r²SCAN predicts that Cs₂KRbPt₂C₄ [No. 8] ((010) biaxial strain, ε = -3%) has a calculated band gap of 1.1 eV. rVV10 predicts that MoVS₃Te [No. 156] has a calculated band gap of 0.0 eV. HSE06 predicts that Rb2GeF4Br2 [I4/mmm] (+1.5% biaxial strain in the (100) plane) has a calculated band gap of 5.3 eV. r2SCAN+SOC predicts that PtZn₃ [No. 194] has a calculated band gap of 0.0 eV. rSCAN predicts that Ca2ZrGeN4 [P2/m] (at 4 GPa) has a calculated band gap of 1.0 eV. r²SCAN predicts that LaCu2P2 [P-3m1] has a calculated band gap of 0.0 eV. HSE06 gives In₂CuO₄ [No. 130] (fixed Bi₂CuO₄ cell) a calculated band gap of 1.9 eV. HSE06 gives LaPt3Al2 [P6/mmm] (+2.25% shear strain between [0001] and [11-20]) a calculated band gap of 0.0 eV. evGW@r2SCAN predicts that KAuC₂ [No. 131] has a calculated band gap of 4.1 eV. r²SCAN predicts that ordered Ga₀.₄Al₀.₆N [No. 139] (+1.2% [110]/[001] shear strain) has a calculated band gap of 2.6 eV. In the lab, Ga0.4Al0.6N (alloy, P63mc) shows a band gap of 5.0 eV (film, 10 K, band-edge photoluminescence peak). HSE06 gives PdAuNiSn₂ [No. 156] a calculated band gap of 0.0 eV. r²SCAN predicts that copper thiogallate [No. 194] has a calculated band gap of 0.8 eV. In experiments on CuGaS2 (chalcopyrite, I-42d), the band gap is 2.48 eV (polycrystal, 300 K, direct, photoacoustic spectroscopy). AM05 gives LuScAsTe [No. 160] a calculated band gap of 0.0 eV. HSE06 predicts that ordered Sc₀.₅Ga₀.₅N [No. 166] (P = 5 GPa) has a calculated band gap of 2.6 eV. HSE06 gives Na₂RhO₂F [No. 164] a calculated band gap of 3.5 eV. LDA gives cadmium(II) telluride a calculated band gap of 0.6 eV. Experiment gives it a band gap of 1.45 eV (cubic). HISS gives Ag2CdSnSe4 [I-42m] a calculated band gap of 1.1 eV. HSE06 predicts that TiHfGe [No. 129] has a calculated band gap of 0.0 eV. HSE06 predicts that CaIn₂P₂ [No. 166] has a calculated band gap of 1.1 eV. GW (G0W0 from HSE06) predicts that Cs₂AgRhH₆ [No. 164] has a calculated band gap of 4.8 eV. HSE06 gives Ca₃La₂ [No. 12] a calculated band gap of 0.0 eV. GGA-PBEsol gives La2PdSi3 [Pmm2] (+2% biaxial strain in the (001) plane) a calculated band gap of 0.0 eV. HSE06 gives calcium silicon nitride [No. 122] a calculated band gap of 5.4 eV. Experiment gives CaSiN2 (orthorhombic, Pbca) an optical gap of 4.16 eV (powder, diffuse reflection spectrum). GGA-PBEsol predicts that HfReSn₂S₈ [No. 12] has a calculated band gap of 0.0 eV.